Computed values

| Compound | Space group | Case | experiment | Theory | Remark | Result |
|---|---|---|---|---|---|---|
| TaNbO5 | P2/m | (001) in-plane biaxial strain of +2.25% | - | PBE | - | mean electron mass 1.26 m_e |
| ScBa2Cu3O7 | Pmmm | - | - | PBEsol | - | density 6.367 g/cm³; mean distance to the nearest neighbour 2.041 Å; lattice constant a 3.721 Å; lattice constant b 3.817 Å; lattice constant c 11.43 Å; mean distance from the Sc site to its 8 nearest neighbours 2.287 Å |
| InGaS2Te | Imm2 | - | - | PBEsol | - | volume 28.0 Å³/atom |
| Ge3SiO8 | Cmmm | (001) in-plane biaxial strain of +2% | - | HSE06@PBE | - | calculated band gap 3.94 eV |
| Ag3In3Sn2 | Pmm2 | - | - | PBEsol | - | density of states within about 0.2 eV of the Fermi level 0.371 states/eV per atom |
| CoPtB | Fmmm | - | - | PET-OMat-S (machine-learned potential) | doubtful: it relaxed to a cell whose proportions differ from the given one's by over 8% | volume 10.9 Å³/atom |
| zinc telluride (ZnTe) | F-43m | (001) in-plane biaxial strain of -1% | unstrained ZnTe (F-43m): density 5.636 g/cm³ (300 K) | PBE | - | density 5.482 g/cm³; mean distance to the nearest neighbour 2.668 Å; shortest distance from Zn to its first shell of neighbours 2.668 Å; longest distance from Zn to its first shell of neighbours 2.668 Å; strain normal to the (001) plane 1.071 % |
| AlInN2 | R3m | (0001) in-plane biaxial strain of +2% | - | PET-OMAD-S (machine-learned potential) | - | volume 13.3 Å³/atom |
| In2GaAl3N6 | P3m1 | - | - | PET-OMAD-S+D3(BJ) (machine-learned potential) | - | bulk modulus 232 GPa |
| Pb3GeSe4 | P4/mmm | - | - | GFN1-xTB (tight binding) | - | bulk modulus 71 GPa |
| Ba2NF | P-3m1 | - | - | GLLB-SC | - | mean electron mass 0.70 m_e |
| cubic dirubidium sulfide | - | - | volume 37.31 Å³/atom (diffraction) | SevenNet-l3i5+D3(BJ) (machine-learned potential) | - | volume 38.6 Å³/atom |